{"compound": "Al6P3AsSb2", "space_group": "P3m1", "system": "P_Al× defect (site 1 of 6), 48-atom cell", "method": "r2SCAN meta-GGA", "computed largest energy gap near the Fermi level [eV]": 0.350, "computed HOMO-LUMO gap [eV]": 0.350}
{"compound": "cinnabar-type HgO", "method": "r2SCAN+rVV10", "computed largest energy gap near the Fermi level [eV]": 1.346, "computed HOMO-LUMO gap [eV]": 1.346, "measured": "HgO (montroydite, Pnma): band gap 1.9 eV"}
{"compound": "cubic perovskite SrSiO3", "system": "Sn_Si defect, 1 in 8", "method": "TPSSh", "computed largest energy gap near the Fermi level [eV]": 3.729, "computed HOMO-LUMO gap [eV]": 3.729}
{"compound": "stannite Cu2HgSnTe4", "method": "HSE12", "remark": "doubtful", "computed largest energy gap near the Fermi level [eV]": 0.642, "computed HOMO-LUMO gap [eV]": 0.642}
{"compound": "Ba2CuBiO6", "space_group": "I4/mmm", "system": "V_Cu× defect, 40-atom cell", "method": "HSE12s", "computed largest energy gap near the Fermi level [eV]": 0.255, "computed HOMO-LUMO gap [eV]": 0.000, "net spin magnetic moment per cell [μ_B]": 3, "highest spin magnetic moment among all atomic sites [μ_B]": 0.578}
{"compound": "Rb7Au5O2", "space_group": "Immm", "system": "F_O defect, 1 in 4", "method": "DFT-LDA", "remark": "doubtful: the cells may differ in a second way, such as a distortion that only some of them made, so their differences needn't come from the stated change", "computed largest energy gap near the Fermi level [eV]": 0.710, "computed HOMO-LUMO gap [eV]": 0.000}
{"compound": "LaVO4", "space_group": "P21/c", "method": "HSEsol", "computed largest energy gap near the Fermi level [eV]": 5.216, "computed HOMO-LUMO gap [eV]": 5.216, "measured": "band gap 3.5 eV (monoclinic monazite, powder)"}
{"compound": "CaPS3", "system": "Se_P defect in a sheet, 1 in 6", "method": "N12-SX", "remark": "doubtful: the cell's symmetry or starting geometry may have kept it from a lower structure", "computed largest energy gap near the Fermi level [eV]": 1.055, "computed HOMO-LUMO gap [eV]": 1.040, "highest spin magnetic moment among all atomic sites [μ_B]": 0.157}
{"compound": "CdMn2Br6", "system": "sheet", "method": "HISS", "computed largest energy gap near the Fermi level [eV]": 4.949, "computed HOMO-LUMO gap [eV]": 4.949, "highest spin magnetic moment among all atomic sites [μ_B]": 4.710}
{"compound": "Ba2In2O5", "space_group": "Pmm2", "system": "V_O× defect (site 4 of 4), 36-atom cell", "method": "HSE06 hybrid DFT", "computed largest energy gap near the Fermi level [eV]": 2.348, "computed HOMO-LUMO gap [eV]": 2.348, "measured": "Ba2In2O5 (Ima2): optical gap 2.94 eV (at an unstated temperature, by diffuse reflectance spectroscopy, on a polycrystal)"}
{"compound": "CaMoO4", "space_group": "I41/amd", "system": "Nb substituting for Mo, 1 in 6", "method": "r2SCAN0", "computed largest energy gap near the Fermi level [eV]": 4.458, "computed HOMO-LUMO gap [eV]": 1.472, "net spin magnetic moment per cell [μ_B]": 1, "highest spin magnetic moment among all atomic sites [μ_B]": 0.273, "measured": "undoped CaMoO4 (tetragonal scheelite, I41/a): band gap 4.5 eV (single crystal, optical absorption)"}
{"compound": "In3GaAl3N7", "space_group": "Cm", "system": "Cd_In defect (site 1 of 3), 1 in 6", "method": "DFT-LDA", "remark": "doubtful: the moment doesn't fit the electron count, so bands are partly filled on this k-mesh", "computed largest energy gap near the Fermi level [eV]": 0.840, "computed HOMO-LUMO gap [eV]": 0.000}
{"compound": "In5Ga3Te4Se4", "space_group": "Pm", "system": "S substituting for Te (site 4 of 4), 1 in 8", "method": "HSE03", "remark": "doubtful", "computed largest energy gap near the Fermi level [eV]": 0.846}
{"compound": "CuBiHfS4", "space_group": "Imma", "system": "Ta_Hf defect, 1 in 4", "method": "GAM", "computed largest energy gap near the Fermi level [eV]": 0.571, "computed HOMO-LUMO gap [eV]": 0.000}
{"compound": "layered LiNbO2", "method": "r2SCAN0", "computed largest energy gap near the Fermi level [eV]": 3.167, "computed HOMO-LUMO gap [eV]": 3.167}
{"compound": "ScAgSe2", "space_group": "P-3m1", "system": "Zn_Ag defect, 1 in 9", "method": "WC", "computed largest energy gap near the Fermi level [eV]": 0.412, "computed HOMO-LUMO gap [eV]": 0.000}
{"compound": "ordered In0.125Ga0.875Sb", "space_group": "Pmm2", "method": "Hartree-Fock", "computed largest energy gap near the Fermi level [eV]": 5.798, "computed HOMO-LUMO gap [eV]": 5.798}
{"compound": "YWN3", "space_group": "Pm", "system": "P_N defect (site 2 of 3), 1 in 21", "method": "r2SCAN meta-GGA", "computed largest energy gap near the Fermi level [eV]": 1.035, "computed HOMO-LUMO gap [eV]": 1.035}
{"compound": "berndtite (SnS2)", "space_group": "P-3m1", "system": "Au_Sn defect, 1 in 9", "method": "DD-RSH-CAM", "remark": "doubtful: the k-mesh, or the interpolation on it, may be too coarse", "computed largest energy gap near the Fermi level [eV]": 0.391, "net spin magnetic moment per cell [μ_B]": 0.000, "highest spin magnetic moment among all atomic sites [μ_B]": 0.000, "measured": "undoped SnS2 (2H polytype, hexagonal layered, P-3m1): band gap 2.48 eV (single crystal, 0 K, FTIR optical absorption)"}
{"compound": "Mg3VO4", "space_group": "P2/c", "method": "GW (G0W0 from r2SCAN)", "computed largest energy gap near the Fermi level [eV]": 3.201, "computed HOMO-LUMO gap [eV]": 3.201}
{"compound": "Sr3V2O8", "space_group": "R-3m", "system": "Cu substituting for V, 1 in 4", "method": "DFT (PBEsol)", "remark": "doubtful: the moment doesn't fit the electron count, so bands are partly filled on this k-mesh", "computed largest energy gap near the Fermi level [eV]": 2.379, "computed HOMO-LUMO gap [eV]": 0.000, "measured": "undoped Sr3V2O8 (R-3m): band gap 3.75 eV (powder, UV-vis diffuse reflectance)"}
{"compound": "Rb2NaInI4", "space_group": "P2/m", "method": "DD-r2SCANH", "computed largest energy gap near the Fermi level [eV]": 4.584, "computed HOMO-LUMO gap [eV]": 4.584}
{"compound": "CsYIn2Br6", "space_group": "R3", "system": "V_In× defect (site 2 of 2), 30-atom cell", "method": "DFT (PBEsol)", "computed largest energy gap near the Fermi level [eV]": 2.212, "computed HOMO-LUMO gap [eV]": 0.286}
{"compound": "orthorhombic CaGe2O5", "system": "In_Ge defect (6-fold site), 1 in 8", "method": "DFT-LDA", "computed largest energy gap near the Fermi level [eV]": 2.644, "computed HOMO-LUMO gap [eV]": 0.000}
{"compound": "Cd2SnSe4", "space_group": "I-42m", "system": "Sb_Se defect, 1 in 20", "method": "GW (G0W0 from r2SCAN)", "computed largest energy gap near the Fermi level [eV]": 1.143, "computed HOMO-LUMO gap [eV]": 1.143}
{"compound": "In2Ga4AsSb5", "space_group": "P3m1", "system": "Se substituting for Sb (site 3 of 5), 1 in 15", "method": "HSE06 hybrid DFT", "computed largest energy gap near the Fermi level [eV]": 0.296, "computed HOMO-LUMO gap [eV]": 0.000}
{"compound": "Cs2Al2P2S", "space_group": "C2/m", "system": "neutral P-on-S antisite, 35-atom cell", "method": "DFT (PBEsol)", "remark": "doubtful", "computed largest energy gap near the Fermi level [eV]": 0.943}
{"compound": "CdZn4SeTe4", "space_group": "Cm", "system": "Sb_Cd defect, 1 in 5", "method": "DFT-LDA", "computed largest energy gap near the Fermi level [eV]": 0.946, "computed HOMO-LUMO gap [eV]": 0.045}
{"compound": "hexagonal delafossite YCuO2", "method": "HSE06 hybrid DFT", "computed largest energy gap near the Fermi level [eV]": 4.001, "computed HOMO-LUMO gap [eV]": 4.001, "measured": "YCuO2 (phase not stated): optical gap 3.5 eV"}
{"compound": "wurtz-stannite MgCu2SiS4", "system": "Ag_Cu defect, 25% Ag", "method": "HSE06 hybrid DFT", "computed largest energy gap near the Fermi level [eV]": 2.951, "computed HOMO-LUMO gap [eV]": 2.951, "measured": "undoped MgCu2SiS4 (orthorhombic, Pmn21): band gap 3.2 eV"}
{"compound": "SnPSe3", "space_group": "P21/c", "system": "S_Se defect (site 2 of 3), 1 in 24", "method": "HSE06 hybrid DFT", "computed largest energy gap near the Fermi level [eV]": 2.419, "computed HOMO-LUMO gap [eV]": 2.419, "measured": "undoped SnPSe3 (P21/c): band gap 1.73 eV (single crystal)"}
{"compound": "W3MoSeTe7", "space_group": "P3m1", "method": "OFR2", "computed largest energy gap near the Fermi level [eV]": 0.598, "computed HOMO-LUMO gap [eV]": 0.598}